Computed values

As measured, Na3Bi (P63/mmc) has a band gap of 0.3 eV (film, 2 layers, 5 K, scanning tunnelling spectroscopy). According to DFT-r2SCAN, the (110) surface of Na$_3$Bi (sodium bismuthide) in Fm$\bar{3}$m, #225 (10.8 Å thick) has a calculated energy gap of 0.21 eV.
According to DFT-PBE, a (001)-oriented Ru$_2$GeSi surface in P2$_1$, #4 (4.8 Å thick) has a mean nearest-neighbour (NN) spacing of 2.448 Å, a z$_{max}$ − z$_{min}$ of the slab's atomic positions of 3.742 Å and a min. internuclear distance of 2.382 Å.
At the DFT-PBEsol level, neutral Ga$_{Al}$ (site 2 of 4) in Al$_4$Ga$_3$P$_7$ in R3m, #160 (42-atom supercell) shows an average outward movement of the atoms coordinating the defect site of -0.005 Å and a greatest distance moved by any host atom of 0.005 Å.
According to DFT-PBEsol, InCdScO$_4$ in R3m, #160 has a calculated energy gap of 1.32 eV.